{"compound": "P21/c ZrO2 with 6.25% of the cations replaced by Al and 6.25% by Ta", "system": "+2% biaxial strain relative to the polar phase's (001) plane, lowest-energy orientation for this phase, one Zr28Al2Ta2O64 SQS cell", "method": "r2SCAN+rVV10", "⟨Z*⟩ of Al [e]": 3.51, "⟨Z*⟩ of Zr [e]": 5.27, "⟨Z*⟩ of Ta [e]": 6.32, "⟨Z*⟩ of O [e]": -2.61}
{"compound": "reaction Cu(acac)2* → Cu(acac)* + acac* on Al-terminated θ-CuAl2(001) precovered with 2.7 C2H5 per nm²", "system": "1.83 nm² cell, acac: acetylacetonate", "method": "harmonic transition-state theory on rev-vdW-DF2", "remark": "this method missed its lab check on clean surfaces' barriers; the saddle has no imaginary mode on a rigid slab; the surface itself rearranges; may be too fast, as any rise to the separated fragments isn't counted", "log10 of the reactive uptake coefficient at 300 °C, excluding site blocking by the layer": 0.0}
{"compound": "amorphous InGaZnO4 of low density (4.75 g/cm³)", "system": "O atom (bonded to 1 In, 2 Ga and 1 Zn; 3.86 Å from the defect) at interstitial H (charge -1; as a hydroxyl; nearest metals Ga at 2.4 Å, In at 2.5 Å, In at 2.6 Å, In at 2.8 Å and Ga at 3.0 Å)", "method": "r2SCAN", "remark": "such values missed their lab check; a learned potential made the glass; it may ionize in a larger cell; metals trap two of the electrons, and in HSE06 such forms are almost never as stable as charge +1; the sign means little, as η is near 1", "nuclear quadrupole coupling constant C_Q of ¹⁷O [MHz]": -3.42, "EFG asymmetry parameter η": 0.93}
{"compound": "isolated slab with 6 metal-atom layers built from bulk ferroelectric Pca21 ZrO2 in the (011) orientation", "system": "3 adsorbed H2O per face in a 38 Å² cell, negative face given 1 H⁺ taken from the positive face, polar direction c", "method": "one-shot HSE06 on r2SCAN+rVV10 orbitals and geometries", "remark": "this method missed its lab check; sensitive to the arrangement of H; the k-mesh can miss a band edge", "ionization energy (IE) from the bulk VBM at the face with positive polarization charge [eV]": 7.21, "IP (bulk VBM, P⁻ surface) [eV]": 6.93}
{"compound": "gaseous SeBr⁺", "system": "cation of: selenium monobromide", "method": "ωB97M-V//ωB97X-D3(BJ)", "lowest-energy spin multiplicity": 3}
{"compound": "alpha-Al2O3", "space_group": "R-3c", "system": "C on O's site next to C on O's site, charge -2, C1 symmetry, local vibrational mode: the 2nd highest of 2 found about its light atoms, shared by the defect's C and C", "method": "PBEsol at r2SCAN's lattice", "remark": "its lab check passed, but had no case like this", "harmonic vibrational frequency [cm^-1]": 949}
{"compound": "amorphous In-Ga-Zn oxide (In:Ga:Zn = 4:1:1)", "system": "Ga atom (bonded to 4 O at 1.83 to 1.98 Å), defect-free, quenched sample 4", "method": "r2SCAN with semicore states", "remark": "such values missed their lab check; a learned potential made the glass", "⁷¹Ga quadrupole coupling constant (C_Q) [MHz]": -27.2}
{"compound": "a-Si:H with C_H = 10 at.% (simulation cell: H12Si108)", "system": "reaction Si-H + H2O → Si-OH + H2 of one molecule with one Si-H bond, lowest among the bonds of this kind examined", "method": "rev-vdW-DF2 on r2SCAN+rVV10 geometries", "remark": "the same calculation in r2SCAN+rVV10 missed its lab check on reaction energies; a learned potential made the glass; some cells of the glass have a lower form", "reaction energy E_rxn (w.r.t. the isolated molecule and bare glass, by-product outgassed, negative if downhill) [eV]": -0.74}
{"compound": "Si–N bond rupture upon HCl attack on the silicon nitride model compound Si(NH2)3-NHSiH3 in aqueous media", "system": "3 extra explicit H2O, [preassociated etchant] = 1 M, associative mechanism", "method": "r2SCAN-D4/SMD//B3LYP-D4", "remark": "this method missed its lab check; the change with temperature is unreliable; probably overstates the barrier, as another protonated group would leave first; ωB97M-V's Si-N barriers are far below those from measured etch rates", "log10 of the Eyring rate constant per bond (s⁻¹) at 80 °C and 1 M preassociated etchant": -7.7}
{"compound": "gas-phase dissociative electron attachment e⁻ + AlCl2(OtBu) → AlCl2 + OtBu⁻", "method": "ωB97M-V//ωB97X-D3(BJ)", "remark": "not checked against measurements", "minimum energy thermochemically required for the reaction at 0 K [eV]": 3.21}
{"compound": "amorphous mixed oxide of indium, gallium and zinc in the atomic proportions 1:1:2", "system": "Zn atom (bonded to 4 O and 1 H; to 4 O without the defect; 1.93 Å from the defect) at interstitial H (charge -1; as H on metal; nearest metals Ga at 1.6 Å, Zn at 1.9 Å, Zn at 2.3 Å, In at 3.0 Å and Zn at 3.2 Å)", "method": "HSE06 on r2SCAN geometries", "remark": "such values missed their lab check; a learned potential made the glass; usually not the lowest form at this charge; includes a lasting rearrangement of the glass", "⁶⁷Zn quadrupole coupling constant (C_Q) [MHz]": -7.5}
{"compound": "dissociation of adsorbed SiH2 into SiH* and H* on Si-terminated t-WSi2(112) (tetragonal)", "method": "RPBE//rev-vdW-DF2", "remark": "the barrier may be too low, as DFT didn't follow the whole path", "transition-state energy relative to the adsorbed reactant [eV]": 0.63}
{"compound": "hexagonal La2O3", "system": "Re on the La site", "method": "DD-RSH-CAM", "remark": "spin-orbit coupling matters here, and is left out; less sure for a partly filled d or f shell; r2SCAN misplaces the host's 4f levels; the host's gap may be too wide", "(+4/+3) charge transition level above the VBM [eV]": 2.11, "(+4/+3) charge transition level below the CBM [eV]": 4.17, "(+3/+2) charge transition level above the VBM [eV]": 3.10, "(+3/+2) charge transition level below the CBM [eV]": 3.18, "(+2/0) charge transition level above the VBM [eV]": 3.80, "(+2/0) charge transition level below the CBM [eV]": 2.48}
{"compound": "Y-doped wurtzite GaN with Y on 33.3% of cation sites", "system": "biaxially strained (-3%) (0001) film, single Ga32Y16N48 SQS, coherent polarization reversal through the layered hexagonal phase", "method": "r2SCAN", "remark": "the same calculation in r2SCAN+rVV10 missed its lab check; real films switch at far lower fields", "intrinsic switching field from the maximum slope of the energy path, forward [MV/cm]": 38.5, "ideal coercive field from the steepest point of the switching energy profile, backward [MV/cm]": 39.3}
{"compound": "anation of [Mo(H2O)6]³⁺ by NO3⁻ in aqueous medium to yield [Mo(NO3)(H2O)5]²⁺ and H2O", "system": "ligand, in any protonation state: nitrate", "method": "ωB97M-V/SMD//B3LYP-D4 with no outer waters", "remark": "this method missed its lab check; the method's mean absolute error on like measurements is 8.1 log units", "log10 of the stability constant at 25 °C": 3.9, "standard reaction Gibbs energy at 25 °C [kJ mol⁻¹]": -22.2}
{"compound": "reaction MoCp2* → Mo(Cp)* + (Cp)* on Mo(321)", "method": "harmonic transition-state theory on r2SCAN+rVV10//rev-vdW-DF2", "remark": "the same calculation in rev-vdW-DF2 missed its lab check on barriers; the barrier may be too low, as DFT didn't follow the whole path", "log10 of the forward rate constant in s⁻¹ at 200 °C": 10.4, "log10 of the forward rate constant in s⁻¹ at 300 °C": 10.8, "log10 of the forward rate constant in s⁻¹ at 400 °C": 11.2, "log10 of the reverse rate constant in s⁻¹ at 300 °C, per site at unit coverages": 6.5}
{"compound": "AlMe2Cl adsorbed on fluorinated anatase TiO2(101), with 5.2 terminal F and 5.2 bridging F per nm²", "system": "molecular adsorption, coverage 0.86 nm⁻²", "method": "RPA+rSE@PBEsol//r2SCAN+rVV10", "remark": "not checked against measurements; counts from the monomer, though the vapour can be largely dimers; a bond of the surface opens", "adsorption energy (negative if bound) [eV]": -1.00}
{"compound": "W3 adsorbed on NH2-terminated α-cristobalite SiO2(101) with 4.9 groups per nm²", "system": "lowest-energy 2D structure, lying flat", "method": "r2SCAN+rVV10", "remark": "may include a change of the surface itself; the surface is metastable, as it has a lower form", "closest W···W contact within the cluster [Å]": 2.27, "shortest bond length to surface N [Å]": 2.35, "net atomic charge summed over the cluster, Bader method [e]": 0.07, "μ_spin(cluster), Hirshfeld [μB]": 1.8, "cluster–support adhesion energy, E_adh (gas-phase cluster fixed in the adsorbed geometry as reference, positive for binding) [eV]": 2.21}
{"compound": "gaseous CuI", "system": "name: copper monoiodide", "method": "B2GP-PLYP-D3(BJ)//ωB97X-D3(BJ)", "remark": "not checked against measurements; includes a large, rough spin-orbit shift", "IP_ad [eV]": 8.79}
{"compound": "gaseous InMe3(OMe2)", "method": "PBE0-D3(BJ)", "μ [D]": 3.16, "energy of the highest-lying occupied molecular orbital [eV]": -6.55, "computed ΔE_HOMO-LUMO [eV]": 6.16, "zero-point vibrational energy (ZPVE) [kJ mol⁻¹]": 491.4, "standard molar entropy at 298 K [J/(mol K)]": 496, "harmonic wavenumber of the strongest infrared band [cm^-1]": 718}
{"compound": "W (110), bare", "system": "inhibitor layer of trimethoxy(propyl)silane (bound by Si(nPr)(OMe)3 → SiC5H13O2* + CH2O* + ½ H2), slab cell with a surface area of 1.48 nm²", "method": "rev-vdW-DF2//r2SCAN+rVV10", "remark": "r2SCAN+rVV10 missed its lab check on layers' densities and losses; its electronic state is in doubt", "saturation coverage, until sites run out or further molecules gain over 1.8 eV less than the first [molecules per nm²]": 2.0}
{"compound": "Cu2Cd Laves phase", "space_group": "P63/mmc, #194", "method": "PBEsol", "remark": "not checked against measurements", "Fermi surface area (both spin channels included) [Å⁻²]": 32.8, "⟨v_F⟩ [×10⁵ m/s]": 9.06, "N(E_F) [states/(eV atom)]": 0.355}
{"compound": "beta-Ga2O3", "space_group": "C2/m, #12", "system": "complex formed by the O self-interstitial and the O self-interstitial, charge -1, spin 1/2, about Ci symmetry, nucleus: O with 4 Ga at 1.98 to 2.13 Å, 2.34 Å from the atom with the most spin, mean of 2 alike", "method": "HSE06", "remark": "this charge is never the stable one", "smallest-magnitude principal value of the ¹⁷O hyperfine tensor [MHz]": -9.43, "oxygen-17 hyperfine interaction tensor eigenvalue with the middle absolute value [MHz]": -9.57, "principal component of A(¹⁷O) with the largest absolute value [MHz]": -29.3, "core-polarization contribution to the ¹⁷O isotropic hyperfine coupling constant [MHz]": 5.09}
{"compound": "MoPt2", "space_group": "Immm", "system": "axes a < b < c", "method": "PBEsol", "remark": "the lattice has imaginary phonons at 295 K in one or more functionals", "a-axis lattice constant [Å]": 2.746, "b-axis length [Å]": 3.932, "c-axis lattice parameter [Å]": 8.263, "measured": "a = 2.765, b = 3.938, c = 8.296 Å (diffraction, on the paper's own axes)"}
{"compound": "gaseous GaMe(PH3)", "system": "name: methyl(phosphine)gallium", "method": "B2GP-PLYP-D3(BJ)//ωB97X-D3(BJ)", "remark": "not checked against measurements", "IE_v [eV]": 7.32, "IP_ad [eV]": 6.87}
{"compound": "pair of neutral As and Os atoms in vacuum", "system": "lowest state found, referenced to the free atoms", "method": "scalar-relativistic ωB97M-V", "remark": "not checked against measurements", "pair potential V(r) at r = 0.8 Å [eV]": 505.6, "pair potential V(r) at r = 0.9 Å [eV]": 309.3}
{"compound": "RuH2(PF3)3* → RuH(PF3)3* + H* on Ru(0001)", "method": "harmonic transition-state theory on rev-vdW-DF2", "remark": "this method missed its lab check on barriers", "log10 of the forward rate constant in s⁻¹ at 200 °C": 11.6, "log10 of the forward rate constant in s⁻¹ at 300 °C": 11.8, "log10 of the forward rate constant in s⁻¹ at 400 °C": 12.0, "log10 of the reverse rate constant in s⁻¹ at 300 °C, per site at unit coverages": 10.2}
{"compound": "amorphous mixed oxide of indium, gallium and zinc in the atomic proportions 1:3:2", "system": "Zn atom (bonded to 4 O; 3.37 Å from the defect) at an O vacancy holding one H (charge +1; as H on metal; the missing O was bonded to 1 In and 2 Ga; nearest metals Ga at 1.8 Å, In at 2.1 Å, Ga at 2.8 Å, Ga at 3.2 Å and Ga at 3.2 Å)", "method": "r2SCAN", "remark": "not checked against measurements; a learned potential made the glass; without the cell's charged background, about 0.2 eV higher per unit of positive charge; with the core hole its sign may differ", "initial-state chemical shift of the Zn 1s binding energy from its mean in the defect-free film [eV]": 0.04, "ΔE_B(Zn 1s, initial state) with respect to the same site in the defect-free cell [eV]": -0.11}
{"compound": "CsCl-type RuAl", "system": "Y on the Al site", "method": "PBEsol", "remark": "not checked against measurements", "hydrostatic strain-induced shift in formation energy at ΔV/V = -1.5% [meV]": 238, "hydrostatic strain-induced shift in formation energy at ΔV/V = +1.5% [meV]": -232, "strain-induced change in formation energy, (001) biaxial strain of -2% [meV]": 347, "strain-induced change in formation energy, (001) biaxial strain of +2% [meV]": -309, "ΔE^f (σ ∥ [100], ε = -1%) [meV]": 57, "ΔE^f (σ ∥ [100], ε = +1%) [meV]": -54}
{"compound": "Nb substituted at the Ti position in non-crystalline TiN", "system": "site-averaged", "method": "RPBE on r2SCAN geometries", "remark": "not checked against measurements; a learned potential made the glass", "E_sub (vs. bulk Nb and bulk Ti) [eV]": 0.99}
{"compound": "reaction Ti(CH3CH(CH3)O)4(NH2)* → Ti(CH3CH(CH3)O)4(NH)* + H* on N/Ti-terminated TiN(100)", "method": "rev-vdW-DF2", "length of the breaking N-H bond in the transition state [Å]": 1.44, "absolute value of the transition-state imaginary frequency, frozen slab [cm^-1]": 1331, "total net Bader charge of the adsorbed species in the TS geometry [e]": -1.01, "zero-point energy correction to the forward activation energy [eV]": -0.17}
{"compound": "polar orthorhombic (Pca21) ZrO2 with Ge on 6.25% of the cation sites", "system": "(001) film at 0% biaxial strain, one quasi-random Zr30Ge2O64 cell, uniform polarization reversal with oxygen crossing the cation planes, through Pbcm", "method": "r2SCAN", "remark": "the same calculation in r2SCAN+rVV10 missed its lab check; real films switch at far lower fields", "intrinsic switching field from the maximum slope of the energy path, forward [MV/cm]": 18.5, "ideal coercive field from the steepest point of the switching energy profile, backward [MV/cm]": 18.5}